DFT results

[PET-OMAD-S (machine-learned potential)] Be₃RuTi₄ (Im3̄m, no. 229): Hill-averaged shear modulus GH = 60.69 GPa, VRH Young's modulus = 159.7 GPa, highest Γ-point phonon frequency of the simulation cell = 499.1 1/cm, ΔE_mix vs. Pm3̄m BeTi and Pm3̄m RuTi = 53.25 meV atom⁻¹, Poisson's ratio (Hill) = 0.316, polycrystalline longitudinal sound velocity = 6.648 km s⁻¹
[SevenNet-l3i5 (machine-learned potential)] Ba₄PdPt₃Te₄ (C2, no. 5): Hill-averaged shear modulus GH = 20.42 GPa, VRH Young's modulus = 55.25 GPa, highest Γ-point phonon frequency of the simulation cell = 138.6 1/cm, ΔE_mix vs. I41md BaPdTe and I41md BaPtTe = 5.937 meV atom⁻¹, Poisson's ratio (Hill) = 0.352, polycrystalline longitudinal sound velocity = 3.340 km s⁻¹
[PET-OMat-S (machine-learned potential)] vacancy-ordered double perovskite cesium zirconium bromide (Fm3̄m, no. 225): Hill-averaged shear modulus GH = 3.67 GPa, VRH Young's modulus = 9.62 GPa, stiffness matrix element C11 = 12.14 GPa, stiffness matrix element C12 = 6.64 GPa, stiffness matrix element C44 = 4.45 GPa, Poisson's ratio (Hill) = 0.311
[DFT-PBEsol] mercury telluride (Pmmn, no. 59): Hill-averaged shear modulus GH = 7.09 GPa, VRH Young's modulus = 18.86 GPa, Poisson's ratio (Hill) = 0.330, polycrystalline longitudinal sound velocity = 1.962 km s⁻¹, vt (polycrystal) = 0.989 km s⁻¹, elastic Debye temperature θD = 98.56 K [expt.: HgTe (F-43m): shear modulus = 14.7 GPa, Young's modulus = 39.4 GPa (290 K, Hill average from single-crystal stiffnesses), Poisson's ratio = 0.344 (isotropic average of measured elastic constants), longitudinal speed of sound = 2.76 km/s (298 K), Debye temperature = 141 K (from elastic constants, from ultrasonic elastic constants)]
[DFT-PBEsol] Ba₂AsP₇ (P1, no. 1): Hill-averaged shear modulus GH = 11.71 GPa, VRH Young's modulus = 29.46 GPa, Poisson's ratio (Hill) = 0.258, polycrystalline longitudinal sound velocity = 3.111 km s⁻¹, vt (polycrystal) = 1.777 km s⁻¹
[PET-OMAD-S (machine-learned potential)] BeCd₃Se₄ (I4̄2m, no. 121): Hill-averaged shear modulus GH = 21.47 GPa, VRH Young's modulus = 57.20 GPa, stiffness matrix element C11 = 75.24 GPa, stiffness matrix element C12 = 47.32 GPa, stiffness matrix element C13 = 47.80 GPa, stiffness matrix element C33 = 73.87 GPa
[SevenNet-0 (machine-learned potential)] Ta₃Co₄Rh (Cmmm, no. 65): Hill-averaged shear modulus GH = 29.89 GPa, VRH Young's modulus = 85.50 GPa, highest Γ-point phonon frequency of the simulation cell = 187.0 1/cm, Poisson's ratio (Hill) = 0.430, polycrystalline longitudinal sound velocity = 4.267 km s⁻¹, vt (polycrystal) = 1.490 km s⁻¹
[PET-OMAD-S (machine-learned potential)] CsRbHgGeSe₄ (I222, no. 23): Hill-averaged shear modulus GH = 9.80 GPa, VRH Young's modulus = 25.47 GPa, highest Γ-point phonon frequency of the simulation cell = 259.8 1/cm, ΔE_mix vs. I4̄2m Rb₂HgGeSe₄ and I4̄2m Cs₂HgGeSe₄ = 2.406 meV atom⁻¹, Poisson's ratio (Hill) = 0.299, polycrystalline longitudinal sound velocity = 2.482 km s⁻¹
[DFT-PBEsol] RbYTe2 (R3m): Hill-averaged shear modulus GH = 17.02 GPa, VRH Young's modulus = 42.95 GPa, stiffness matrix element C11 = 51.67 GPa, stiffness matrix element C12 = 19.57 GPa, stiffness matrix element C13 = 18.04 GPa
[PET-OMAD-S (machine-learned potential)] ZrZn2Ga (I4/mmm): Hill-averaged shear modulus GH = 25.83 GPa, VRH Young's modulus = 70.94 GPa, stiffness matrix element C11 = 140.8 GPa, stiffness matrix element C12 = 88.17 GPa, stiffness matrix element C13 = 79.91 GPa, stiffness matrix element C33 = 93.41 GPa
[PET-MAD-S 1.6 (machine-learned potential)] AlInGaBSbAs₃ (Pm, no. 6): Hill-averaged shear modulus GH = 41.29 GPa, VRH Young's modulus = 103.0 GPa, highest Γ-point phonon frequency of the simulation cell = 539.9 1/cm, ΔE_mix vs. Pm AlInGaBAs₄ and Pm AlInGaBSb₄ = -10.27 meV atom⁻¹, Poisson's ratio (Hill) = 0.248, Vickers hardness (empirical model) = 6.234 GPa
[EAM (force field)] Pd₇Cu (Fm3̄m, no. 225): Hill-averaged shear modulus GH = 50.76 GPa, VRH Young's modulus = 139.7 GPa, stiffness matrix element C11 = 226.4 GPa, stiffness matrix element C12 = 169.5 GPa, stiffness matrix element C44 = 74.75 GPa, Poisson's ratio (Hill) = 0.376